1. GaAl3N4 [#8]: SCAN electron effective mass 0.28 electron masses
2. Ge2S3Se, two-dimensional crystal: DFT-PBEsol (remark: doubtful) ionization energy 5.82 eV
3. sillimanite (Al2SiO5), -0.8% biaxial strain in the (100) plane: DFT-r2SCAN longest distance from Al to its first shell of neighbours 1.953 Å, strain normal to the (100) plane 0.819 %
4. HfZrSe4, two-dimensional crystal, +3% uniaxial strain along a shortest lattice vector: DFT-r2SCAN calculated smallest direct gap 0.996 eV
5. VTi3Si3Ge [#6]: DFT-PBE density of states within about 0.2 eV of the Fermi level 0.626 states/eV per atom
6. Ti3SnO8 [#12]: DFT (LDA) electron effective mass 0.72 electron masses
7. NbAlN2 [P3m1], at 12 GPa: PET-OMAD-S (machine-learned potential) volume 11.1 Å³ per atom
8. Co4PtGe [#187]: DFT (LDA) density of states within about 0.2 eV of the Fermi level 1.332 states/eV per atom, spin polarisation near the Fermi level -54.82 %, largest spin moment on one atom 1.577 μB
9. Sr2TiSi2O8 [#100]: DFT-PBE formation energy -2.94 eV per atom
10. BaSn [Cmcm]: DFT-PBEsol (remark: doubtful) mean Fermi velocity 3.108 10⁵ m/s
11. NaAlTe2 [#38]: AM05 density of states within about 0.2 eV of the Fermi level 0.399 states/eV per atom, mean Fermi velocity 6.166 10⁵ m/s
12. Sn2CSe6 [C222]: DFT-PBE (remark: doubtful: it includes the strain energy of another functional's geometry) formation energy 0.28 eV per atom
13. HfZr2N3 [#12], C2/m order with 50% unlike pairs: DFT-PBEsol density 9.576 g/cm³, mean distance to the nearest neighbour 2.248 Å, lattice constant a 16.66 Å, lattice constant b 3.205 Å, lattice constant c 5.552 Å, β of the conventional cell 109.4 °
14. V3RhSi2Ge [Pnma]: DFT-PBE formation energy -0.38 eV per atom
15. NbMoO5 [Amm2]: CHGNet 0.3.0 (machine-learned potential) volume 14.2 Å³ per atom
16. tetragonal yttrium oxychloride [#129], +1.12% shear strain between [001] and [100]: DFT-HSE06 calculated smallest direct gap 6.532 eV
17. Ti2Mo2CN3 [#44]: MACE-MPA-0 (machine-learned potential) volume 10.0 Å³ per atom
18. Hf3NbO8 [#115]: SevenNet-0 (machine-learned potential) volume 11.2 Å³ per atom
19. InGaNSb [#160], +1% biaxial strain in the (0001) plane: MACE-MPA-0 (machine-learned potential) energy relative to the unstrained cell 1.243 meV/atom, mean in-plane stress, positive in tension 0.902 GPa
20. cubic perovskite lead titanate, started as Pm-3m: DFT-PBE calculated band gap 1.64 eV
21. HfNb3Si4 [Pm], +2.4% uniaxial strain along [100], other dimensions held: PET-OMat-S (machine-learned potential) energy relative to the unstrained cell 9.076 meV/atom, uniaxial stress, positive in tension 7.293 GPa
22. SnSiO4 [P63]: HSE06@PBE calculated smallest direct gap 4.827 eV
23. Sn3Ge3P8 [R3]: DFT-r2SCAN volume 22.6 Å³ per atom
24. ZrTiO4 [Pmma], +1.5% uniaxial strain along [010]: DFT-r2SCAN calculated smallest direct gap 2.714 eV; vs experiment: unstrained ZrTiO4 (alloy, Pbcn): band gap 3.65 eV (diffuse reflectance at room temperature)
25. Ni [Fm-3m]: DFT (LDA) bulk modulus 252 GPa; vs experiment: bulk modulus 183 GPa (isothermal)
26. Si2Sb2O [#36]: DFT-r2SCAN calculated band gap 0.25 eV
27. Ga3AlAs4 [#156], +1.5% uniaxial strain along [0001], other dimensions held: MACE-MPA-0+D3(BJ) (machine-learned potential) (remark: without LO-TO splitting) highest zone-center phonon 338 cm⁻¹
28. HfNbTiO6 [#44]: DFT-PBEsol magnetic moment 0.02 μB per atom
29. InScZnO4 [#160]: DFT-HSE06 calculated band gap 3.47 eV
30. CdCl2-type cobalt chloride [#166], -2.25% biaxial strain in the (0001) plane: rev-vdW-DF2 volume 19.3 Å³ per atom; vs experiment: unstrained CoCl2 (R-3m): volume 21.09 Å³/atom (diffraction)
31. KMgP [#129], -4.5% biaxial strain in the (110) plane: GW (G0W0@PBE) calculated band gap 3.07 eV
32. high quartz (silica), +2% biaxial strain in the (11-20) plane: DFT (LDA) volume 13.8 Å³ per atom; vs experiment: unstrained SiO2 (P6222): volume 13.23 Å³/atom (diffraction)